Computed values

GGA-PBEsol run on LaMnSiN (#129), ε_[001] = -2.4%, uniaxial finished: lattice parameter a = 3.800 angstrom, cell parameter along the c axis = 8.354 angstrom, ρ_calc = 6.495 g/cm³, mean nearest-neighbor separation = 2.066 angstrom, shortest Si nearest-neighbour distance = 1.770 angstrom, maximum distance from Si to its first-shell neighbors = 1.770 angstrom
r²SCAN run on V2MnSn5Si (C2), +1.2% biaxial strain in the (001) plane finished: lattice parameter a = 5.448 angstrom, b lattice parameter = 9.224 angstrom, cell parameter along the c axis = 7.109 angstrom, ρ_calc = 7.237 g/cm³, mean nearest-neighbor separation = 2.687 angstrom, shortest Mn nearest-neighbour distance = 2.507 angstrom
r2SCAN+D3(BJ) run on TiSOCl6 (#2) finished: lattice parameter a = 6.151 angstrom, b lattice parameter = 7.636 angstrom, cell parameter along the c axis = 10.72 angstrom, ρ_calc = 2.341 g/cm³, mean nearest-neighbor separation = 2.035 angstrom, shortest S nearest-neighbour distance = 1.459 angstrom; vs expt.: a = 6.179, b = 7.675, c = 10.714 Å (140 K, X-ray diffraction, on the paper's own axes)
HSE run on KRhSe2 (R-3m) finished: lattice parameter a = 3.828 angstrom, cell parameter along the c axis = 21.50 angstrom, ρ_calc = 5.475 g/cm³, mean nearest-neighbor separation = 2.700 angstrom, shortest Se nearest-neighbour distance = 2.518 angstrom, maximum distance from Se to its first-shell neighbors = 2.518 angstrom
r²SCAN run on Ti2V2C3 (R3m) finished: lattice parameter a = 3.010 angstrom, cell parameter along the c axis = 28.48 angstrom, ρ_calc = 5.210 g/cm³, mean nearest-neighbor separation = 2.052 angstrom, shortest C nearest-neighbour distance = 1.976 angstrom, maximum distance from C to its first-shell neighbors = 2.246 angstrom
r²SCAN run on IrNiSi (#129), at a pressure of 1.5 GPa finished: lattice parameter a = 3.503 angstrom, cell parameter along the c axis = 5.972 angstrom, ρ_calc = 12.64 g/cm³, mean nearest-neighbor separation = 2.326 angstrom, shortest Ni nearest-neighbour distance = 2.317 angstrom, maximum distance from Ni to its first-shell neighbors = 2.743 angstrom
GGA-PBEsol run on Ag6AsPS6 (#146) finished: lattice parameter a = 10.57 angstrom, cell parameter along the c axis = 8.811 angstrom, ρ_calc = 5.523 g/cm³, mean nearest-neighbor separation = 2.310 angstrom
r2SCAN+rVV10 run on MnNiSeS (Pmm2), -1% uniaxial strain along [010] finished: lattice parameter a = 3.608 angstrom, b lattice parameter = 3.587 angstrom, cell parameter along the c axis = 5.276 angstrom, ρ_calc = 5.464 g/cm³, mean nearest-neighbor separation = 2.206 angstrom, shortest Ni nearest-neighbour distance = 2.170 angstrom
r²SCAN run on BaMgIn3 (#119) finished: lattice parameter a = 4.835 angstrom, cell parameter along the c axis = 12.60 angstrom, ρ_calc = 5.706 g/cm³, mean nearest-neighbor separation = 3.076 angstrom, shortest In nearest-neighbour distance = 2.873 angstrom, maximum distance from In to its first-shell neighbors = 2.963 angstrom
r²SCAN run on Ir7Sn (#225) finished: lattice parameter a = 7.806 angstrom, ρ_calc = 20.45 g/cm³, mean nearest-neighbor separation = 2.760 angstrom, shortest Ir nearest-neighbour distance = 2.760 angstrom, maximum distance from Ir to its first-shell neighbors = 2.760 angstrom
r²SCAN run on Cu2GeTe3 (#44) finished: lattice parameter a = 4.289 angstrom, b lattice parameter = 12.65 angstrom, cell parameter along the c axis = 5.932 angstrom, ρ_calc = 6.011 g/cm³, mean nearest-neighbor separation = 2.567 angstrom; vs expt.: a = 4.212 Å (X-ray powder diffraction, on the paper's own axes); Cu2GeTe3 (phase not stated): density 5.92 g/cm³
r²SCAN run on Ir7Pt (#42), ε_[001] = +1.5%, uniaxial finished: lattice parameter a = 5.455 angstrom, b lattice parameter = 8.894 angstrom, cell parameter along the c axis = 9.616 angstrom, ρ_calc = 21.93 g/cm³, mean nearest-neighbor separation = 2.714 angstrom, shortest Pt nearest-neighbour distance = 2.727 angstrom
HSE run on SrNiSO6 (P312), -0.5% biaxial strain in the (0001) plane finished: lattice parameter a = 4.654 angstrom, cell parameter along the c axis = 5.396 angstrom, ρ_calc = 4.502 g/cm³, mean nearest-neighbor separation = 1.760 angstrom, shortest Ni nearest-neighbour distance = 1.841 angstrom, maximum distance from Ni to its first-shell neighbors = 1.841 angstrom
r²SCAN run on Cd3Zn5Se4Te4 (R3m), -0.75% uniaxial strain along [0001] finished: lattice parameter a = 4.284 angstrom, cell parameter along the c axis = 84.05 angstrom, ρ_calc = 5.557 g/cm³, mean nearest-neighbor separation = 2.570 angstrom, shortest Te nearest-neighbour distance = 2.620 angstrom, maximum distance from Te to its first-shell neighbors = 2.813 angstrom
GGA-PBEsol run on Mn5Fe3 (Cmmm) (remark: doubtful) finished: lattice parameter a = 6.874 angstrom, cell parameter along the c axis = 3.435 angstrom, mean nearest-neighbor separation = 2.421 angstrom
r²SCAN run on Hf3Mn2Ag (#123), at a pressure of 15 GPa finished: lattice parameter a = 3.076 angstrom, cell parameter along the c axis = 9.845 angstrom, ρ_calc = 13.43 g/cm³, mean nearest-neighbor separation = 2.662 angstrom, shortest Hf nearest-neighbour distance = 2.594 angstrom, maximum distance from Hf to its first-shell neighbors = 3.076 angstrom